Computed values

Pb7S4Se3 (R-3m), +2.25% uniaxial strain along [0001], other dimensions held
functional: GGA-PBE
mean nearest-neighbour (NN) spacing: 3.060 Å
distance from sulfur to the closest atom in its first coordination shell: 3.037 Å
distance from S to its farthest first-shell neighbor: 3.041 Å

AlZn (Cm), +1% biaxial strain in the (001) plane
functional: GGA-PBE
distance from Zn to its farthest first-shell neighbor: 2.869 Å
out-of-plane strain normal to (001): -1.454 %

Ge2BiSb3Te8 (Cm), +1.5% uniaxial strain along [010]
functional: SevenNet-l3i5 (machine-learned potential)
applied uniaxial stress (σ > 0 for tension): 0.342 GPa

Ga2MnLa (P4/mmm), +2.4% biaxial strain in the (001) plane, other dimensions held
functional: GGA-PBEsol
mean nearest-neighbour (NN) spacing: 2.814 Å
distance from manganese to the closest atom in its first coordination shell: 2.722 Å
distance from Mn to its farthest first-shell neighbor: 2.722 Å

Na3PSe3 (P2_13)
functional: PET-OMAD-S (machine-learned potential)
incompressibility: 20 GPa

AcN (P6_3mc), +1.5% biaxial strain in the (0001) plane, other dimensions held
functional: r²SCAN
E_strain: 6.573 meV atom⁻¹
direction-averaged in-plane stress σ_ip (positive for tension): 2.732 GPa

pyrite-type IrO2
functional: vdW-DF-C09
incompressibility: 333 GPa

ordered Ca3Si0.5Ge0.5N (Fm-3m)
functional: GGA-PBEsol
Poisson's ratio (Voigt–Reuss–Hill average): 0.224
longitudinal wave velocity of the polycrystalline aggregate: 6.372 km/s
polycrystalline shear wave velocity: 3.798 km/s
Debye temperature Θ_D from the average sound velocity: 450.8 K

ordered CdS0.25Te0.5Se0.25 (Pmm2)
functional: HSE
calculated energy band gap: 1.03 eV

Nb2TiVSe8 (C2/m)
functional: HSEsol
largest single-site spin moment (m_max): 2.067 μ_B

ScBiO3 (P3m1)
functional: DFT-LDA
cell volume per atom: 12.6 Å³ per atom
measured: ScBiO3 (C2): volume 13.73 Å³/atom (diffraction)

8H-ZnS, +1% biaxial strain in the (0001) plane
functional: PBEsol+D3(BJ)
CBM effective mass: 0.17 mₑ
measured: unstrained ZnS (phase not stated): electron mass 0.28 m_e (at Γ)

ZrNbPb2O6 (P4/mmm), +2% biaxial strain in the (001) plane
functional: GGA-PBE
cell length a: 4.219 Å
unit-cell parameter c: 8.167 Å
density ρ: 7.934 g/cm3
mean nearest-neighbour (NN) spacing: 2.234 Å
distance from lead to the closest atom in its first coordination shell: 2.926 Å
distance from Pb to its farthest first-shell neighbor: 2.983 Å

α-NaS, +2% biaxial strain in the (0001) plane, other dimensions held
functional: DFT-LDA
calculated energy band gap: 0.71 eV

ordered In0.5Al1.5O3 (R3)
functional: MACE-MPA-0 (machine-learned potential)
shear modulus (VRH average): 109.0 GPa
modulus of elasticity (Hill average): 277.3 GPa
single-crystal elastic constant C11: 382.7 GPa
single-crystal elastic constant C12: 153.5 GPa
single-crystal elastic constant C13: 105.4 GPa
single-crystal elastic constant C33: 338.7 GPa

GaIn2BN4 (P3m1)
functional: GGA-PBEsol
density ρ: 6.328 g/cm3
mean nearest-neighbour (NN) spacing: 1.877 Å
cell length a: 3.218 Å
unit-cell parameter c: 21.43 Å
average of the 4 shortest interatomic distances from the B site: 1.820 Å

MoSnS4, sheet
functional: BLYP
electron work function: 5.56 eV

face-centered cubic Au
functional: GGA-PBE
Fermi-surface average of v_F: 13.31 10⁵ m/s
shear modulus (VRH average): 19.81 GPa
modulus of elasticity (Hill average): 56.73 GPa
single-crystal elastic constant C11: 154.1 GPa
single-crystal elastic constant C12: 131.0 GPa
single-crystal elastic constant C44: 28.45 GPa
measured: shear modulus 28 GPa (fcc, polycrystal), Young's modulus 78 GPa (fcc), C11 192.9 GPa (fcc, single crystal, 298 K), C12 162.98 GPa (single crystal, 296.5 K), C44 42.4 GPa (single crystal, 300 K)

D022 Ga3Ta, +1% biaxial strain in the (001) plane
functional: GGA-PBEsol
cell length a: 3.830 Å
unit-cell parameter c: 8.613 Å
density ρ: 10.25 g/cm3
mean nearest-neighbour (NN) spacing: 2.708 Å
distance from gallium to the closest atom in its first coordination shell: 2.708 Å
distance from Ga to its farthest first-shell neighbor: 2.882 Å
measured: unstrained Ga3Ta (D022, I4/mmm): a = 3.796, c = 8.704 Å

ordered SrZr0.5Ti0.5O3 (P4mm)
functional: GGA-PBE
remark: doubtful: it includes the strain energy of another functional's geometry
total-energy difference E − E_Amm2: 7.30 meV atom⁻¹

ordered RbO3I0.5Br0.5 (R3m), +1.5% biaxial strain in the (10-10) plane
functional: GLLB-SC
calculated energy band gap: 5.45 eV

Li2TaNbO6 (R3)
functional: PW91
calculated energy band gap: 3.45 eV

ordered Si0.5Ge0.5 (Imm2)
functional: GGA-PBE
density ρ: 3.604 g/cm3
mean nearest-neighbour (NN) spacing: 2.397 Å
cell length a: 3.956 Å
cell parameter along the b axis: 6.849 Å
unit-cell parameter c: 6.851 Å
average of the 4 shortest interatomic distances from the Ge site: 2.447 Å

GaScLa2O6 (P4/mmm)
functional: GGA-PBE
CBM effective mass: 0.67 mₑ

Li7SbO6 (R3)
functional: GGA-PBE
remark: doubtful: it includes the strain energy of another functional's geometry
formation energy from the elements: -1.82 eV per atom

ordered In0.5Ga1.5O3 (R3), -1.5% biaxial strain in the (0001) plane
functional: DFT-LDA
E_strain: 6.790 meV atom⁻¹
direction-averaged in-plane stress σ_ip (positive for tension): -6.926 GPa

ZrTiPd2Sn2 (P-4m2), at 6 GPa
functional: GGA-PBEsol
remark: without LO-TO splitting
top zone-centre optical mode: 247 1/cm

Sr2CaO3 (P-3m1), +1.2% biaxial strain in the (0001) plane
functional: HSEsol
calculated energy band gap: 4.75 eV

ordered In0.75Ga0.25P (P-43m), -3% biaxial strain in the (001) plane
functional: PW91
directionally averaged hole effective mass (harmonic mean): 0.168 mₑ

Sr4Fe4O11 (Cmmm)
functional: GGA-PBEsol
net magnetic moment μ: 0.75 μB/atom

SnVS4, 2D sheet, -2% uniaxial strain in its plane, at right angles to a shortest lattice vector
functional: GGA-PBE
electron work function: 5.89 eV

cubic CdF2, on the lattice of CaF2
functional: GW (G0W0 from PBE)
calculated min. direct gap: 6.236 eV
measured: unstrained CdF2 (Fm-3m): smallest direct gap 8.4 eV